{"formula": "Mn₂CoPd", "sg": "Fm3̄m, cubic", "xc": "r2SCAN", "ΔEf [eV per atom]": -0.24}
{"formula": "Ni₂In₃Sn", "sg": "Fmm2, orthorhombic", "xc": "r2SCAN", "ΔEf [eV per atom]": -0.12}
{"formula": "ScPt2Si", "sg": "P63/mmc", "xc": "r2SCAN", "net magnetic moment μ [Bohr magnetons per atom]": 0.00}
{"formula": "WMn₂FeP₄", "sg": "Cc, monoclinic", "xc": "r2SCAN", "atomic volume [Å³ per atom]": 13.4}
{"formula": "ordered Rb₀.₅Na₀.₅InTe₂", "sg": "I422, tetragonal", "xc": "DD-RSH-CAM with spin-orbit coupling", "computed energy by which the lowest direct gap exceeds the band gap with the DD-RSH-CAM functional [eV]": 0.35}
{"formula": "NaMn₂SbTe", "sg": "I4₁md, tetragonal", "xc": "HSE06", "computed VBM–CBM gap [eV]": 1.38}
{"formula": "Na₃ZnO(PO₄)", "sg": "P2₁, monoclinic", "xc": "r2SCAN", "net magnetic moment μ [Bohr magnetons per atom]": 0.00}
{"formula": "CsFeO₂", "sg": "P4₁2₁2, tetragonal", "xc": "PBE", "calculated density [g/cm3]": 4.84, "energy relative to competing phases [meV per atom]": -137, "cohesive energy Ec [eV per atom]": 4.47}
{"formula": "ScIr₄InAs", "sg": "P4/mmm, tetragonal", "xc": "r2SCAN", "modulus of rigidity [GPa]": 57, "Young's modulus [GPa]": 157}
{"formula": "Ba₂Ni₃F₁₅", "sg": "P1, triclinic", "xc": "r²SCAN+U", "remark": "the magnetic order is undecided", "maximum local moment m_max [μB]": 0.93, "magnetic polarization J [T]": 0.04, "energy by which FM order is favored over the best competing order [meV per magnetic atom]": 0.0}
{"formula": "FeW2ReCl12", "sg": "P-31m", "xc": "r²SCAN+U+rVV10", "ΔEf [eV per atom]": -0.97}
{"formula": "K₂Mn₅O₁₀", "sg": "C2/m, monoclinic", "xc": "r²SCAN+U", "maximum local moment m_max [μB]": 3.31, "magnetic polarization J [T]": 1.01, "energy by which FM order is favored over the best competing order [meV per magnetic atom]": 4}
{"formula": "LiPdVO₄", "sg": "Imma, orthorhombic", "xc": "r²SCAN+U", "ΔEf [eV per atom]": -1.82}
{"formula": "SiNCl", "sg": "Pca2₁, orthorhombic", "xc": "HSE06", "computed VBM–CBM gap [eV]": 6.88}
{"formula": "Ti₄Al₂CN", "sg": "P3̄m1, trigonal", "xc": "r2SCAN", "incompressibility [GPa]": 155, "lab value": "Ti2AlC0.5N0.5 (alloy, P63/mmc): bulk modulus = 152 GPa (300 K, resonant ultrasound spectroscopy)"}
{"formula": "Al₂Ge₂O₇", "sg": "C2/c, monoclinic", "xc": "r2SCAN", "atomic volume [Å³ per atom]": 11.5, "lab value": "volume = 11.39 Å³/atom (diffraction)"}
{"formula": "MgZn₂BeTe₄", "sg": "I4̄, tetragonal", "xc": "HSEsol", "computed direct gap Eg^dir [eV]": 2.77, "calculated density [g/cm3]": 5.09, "energy relative to competing phases [meV per atom]": 28}
{"formula": "CsZn4As3", "sg": "P4/mmm", "xc": "r²SCAN+rVV10", "modulus of rigidity [GPa]": 26, "Young's modulus [GPa]": 64}
{"formula": "Li₂MnTeSe", "sg": "I2₁2₁2₁, orthorhombic", "xc": "HSE06", "atomic volume [Å³ per atom]": 24.4}
{"formula": "cubic NaClO₄", "xc": "HSE06", "computed direct gap Eg^dir [eV]": 6.33}
{"formula": "VNiP", "sg": "P6̄2m, hexagonal", "case": "spin polarisation off", "xc": "r2SCAN", "ΔEf [eV per atom]": -0.79}
{"formula": "CdSiP2", "sg": "I-42d", "xc": "r²SCANh", "atomic volume [Å³ per atom]": 21.1}
{"formula": "LiBF₄", "sg": "P3₁21, trigonal", "xc": "r2SCAN", "modulus of rigidity [GPa]": 6.5, "Young's modulus [GPa]": 16}
{"formula": "Rb₇Mn₂F₁₁", "sg": "I4/mmm, tetragonal", "xc": "r²SCAN+U", "net magnetic moment μ [Bohr magnetons per atom]": 0.00}